First-principles data

According to r²SCAN, tetragonal AsMgRu in No. 129 has a formation energy per atom of -0.46 eV per atom.
According to HSE, rhombohedral trilithium heptaphosphide in No. 160 has a calculated direct gap Eg^dir of 2.86 eV.
According to the learned potential PET-OMATPES, at its own relaxed structure and not DFT's, monoclinic Cs2F6LiMn in No. 5 has a volume V after geometry optimisation with a machine-learned force field of 17.44 Å³ per atom, a ML-potential energy of formation for structures optimised with the same potential of -3.002 eV per atom and a ΔE_MLIP vs. competing phases (all phases MLIP-relaxed) of 77 meV per atom.
At the G0W0 with spin-orbit coupling level, tetragonal F3SrTl in No. 129 shows a calculated band-gap energy of 5.94 eV.
At the r²SCAN level, RbFe(OH)F3 in Pnma shows a calculated band-gap energy of 2.27 eV.
At the r²SCAN level, tetragonal Ag2BaSn2 in No. 139 shows a volume per atom of 27.0 Å³ per atom. In the lab, it shows a volume of 26.26 Å³/atom (diffraction).
At the r²SCAN level, NaTi2VO6 in Amm2 (remark: the magnetic order is undecided) shows a maximum atomic magnetic moment μ_max of 1.40 μB, a μ_0M_s of 0.19 T and a FM stabilisation energy against the most favourable competing order of 0.0 meV per magnetic atom.
According to PBEsol, at 300 K with vibrations, BaZnPF in P4/nmm has an atomic volume at 300 K with phonon contributions (PBEsol) of 19.95 Å³ per atom. When it is measured, the volume is 20.42 Å³/atom (293 K, diffraction).
According to r²SCAN+rVV10, CsVH3 in P63/mmc has a net spin moment of 0.00 Bohr magnetons per atom.
According to HSEsol, hexagonal CdCsSb in No. 187 has a formation energy per atom of -0.46 eV per atom.
According to GGA-PBE, cubic CuInTi in No. 216 has a volume per atom of 18.5 Å³ per atom.
According to r²SCAN+U, Pb2TiVO6 in Pmm2 has a net spin moment of 0.00 Bohr magnetons per atom.
According to r²SCAN, trigonal BaFeIO6 in No. 149 has a volume per atom of 15.2 Å³ per atom.
According to r²SCAN+U, trigonal MnMo2O7 in No. 149 has a net spin moment of 0.00 Bohr magnetons per atom.
At the r²SCAN level, berlinite (aluminum phosphate) shows a calculated density of 2.61 g/cm³ and an atomization energy per atom of 5.92 eV per atom. In the lab, it shows a density of 2.618 g/cm³ (berlinite (α-quartz type), 298 K, X-ray diffraction).
According to r²SCAN+U, trigonal Cl6KMn4N in No. 143 has a volume per atom of 24.9 Å³ per atom.
At the r²SCAN level, tetragonal GaReSi in No. 129 shows a net spin moment of 0.00 Bohr magnetons per atom.
According to r²SCAN, Ac2Ti2O7 in Cmc21 has a driving force (−ΔE) for reaction with solid Si of 0.51 eV per Si atom and a mass of Si taken up in step 1 relative to initial sample mass of 2.3 %.
According to r²SCAN, tetragonal Ga3NiU in No. 107 has a formation energy per atom of -0.43 eV per atom.
At the r²SCAN+D4 level, rhombohedral PtS2Se2Zr in No. 166 shows a calculated direct gap Eg^dir of 1.18 eV.
According to r²SCAN+rVV10, orthorhombic ClF5Fe2 in No. 44 has a net spin moment of 0.00 Bohr magnetons per atom.
According to GGA-PBE, cubic SnTi3 in No. 221 has a net spin moment of 0.00 Bohr magnetons per atom.
According to r²SCAN, orthorhombic Li2N2V in No. 72 has a formation energy per atom of -0.95 eV per atom.
According to r²SCAN, KPt2ScO6 in P-31m has a formation energy per atom of -1.62 eV per atom.
According to r²SCAN, Cs2CrO2 in Cmcm has a volume per atom of 24.3 Å³ per atom.
At the r²SCAN level, trigonal H3Ru3V in No. 156 shows a shear elastic modulus of 171 GPa and an elastic modulus of 427 GPa.
According to r²SCAN, antiperovskite CCo3Mg has a B0 of 183 GPa.
According to GGA-PBE, perovskite EuNiO3 in No. 62 has a maximum atomic magnetic moment μ_max of 6.08 μB, a μ_0M_s of 1.18 T and a magnitude of the spin polarisation P at the Fermi energy of 82 %.
According to HISS, triclinic BeCu3I5 in No. 1 has a calculated bandgap energy Eg from HISS of 3.87 eV and a calculated Eg^dir − Eg (HISS) of 0.00 eV.
According to r²SCAN, orthorhombic Ni3Rb2Te4 in No. 69 has a net spin moment of 0.00 Bohr magnetons per atom.
According to r²SCAN, monoclinic BaI3Na in No. 8 has a volume per atom of 44.6 Å³ per atom.
According to r²SCAN+rVV10, tetragonal AgFPbTe in No. 129 has a calculated density of 8.64 g/cm³, a decomposition energy ΔEd (compound minus competing phases) of 18 meV per atom and an atomization energy per atom of 3.52 eV per atom.